DFT results

With r2SCAN, we obtain for orthorhombic Ge1 Pt1 Zr1 in Pnma, orthorhombic an a of 6.697 Å, a lattice constant b of 3.987 Å, a c of 7.698 Å, a crystallographic density D_x of 11.60 g/cm3, a mean NN distance of 2.617 Å and an average distance between Pt and its 12 nearest neighbours of 2.886 Å. Experimentally, it has a = 6.658, b = 3.975, c = 7.665 Å (295 K, diffraction, on the paper's own axes).
With r2SCAN, we obtain for an As atom occupying a Te lattice site (3-fold site) in monoclinic Cu2 Hf1 Rb2 Te4 in C2/m, monoclinic (12.5% As substitution) an a of 15.55 Å, a lattice constant b of 4.142 Å, a c of 8.576 Å, a mean dopant-site bond length (CN = 3) of 2.556 Å and a volume change per atom of -2.454 %.
Calculations on a Ge atom occupying an Al lattice site (site 6 of 8) in trigonal ordered AlAs0.125Sb0.875 in P3m1, trigonal (1/32 substitution) with r2SCAN yield an a of 4.322 Å, a c of 28.37 Å, a mean dopant-site bond length (CN = 4) of 2.661 Å and a volume change per atom of 0.209 %.
With r2SCAN, we obtain for a Ta atom occupying a Zr lattice site (site 3 of 3) in orthorhombic Hf1 In6 Zr5 in Immm, orthorhombic (1/15 substitution) an a of 4.416 Å, a lattice constant b of 8.887 Å, a c of 13.26 Å, a mean dopant-site bond length (CN = 12) of 3.091 Å and a volume change per atom of -0.740 %.
With r2SCAN, we obtain for tetragonal V5Si3 an a of 9.352 Å, a c of 4.695 Å, a crystallographic density D_x of 5.483 g/cm3, a mean NN distance of 2.440 Å and a minimum distance between any two atoms of 2.348 Å. Experiment gives V5Si3 (I4/mcm) a = 9.431, c = 4.756 Å (tetragonal) and a density of 5.3 g/cm³ (D8m).
Calculations on a Cr atom occupying a Mo lattice site in D019 MoIr3 (1/6 substitution) with PBEsol yield an a of 5.464 Å, a c of 4.354 Å, a mean dopant-site bond length (CN = 12) of 2.695 Å and a volume change per atom of -0.944 %.
With r2SCAN, we obtain for hexagonal Cu1 Se7 Si1 Y3 in P63, hexagonal an a of 10.31 Å and a c of 6.035 Å. When Cu1 Se7 Si1 Y3 (P63) is measured, a = 10.269, c = 5.954 Å (single crystal, single-crystal X-ray diffraction).
Calculations on an In atom occupying a Ga lattice site in monoclinic Ag1 Ga1 Se4 Zn2 in Pm, monoclinic (1/4 substitution) with r2SCAN yield an a of 6.762 Å, a lattice constant b of 4.026 Å, a c of 7.146 Å, a mean dopant-site bond length (CN = 4) of 2.627 Å and a volume change per atom of 1.412 %.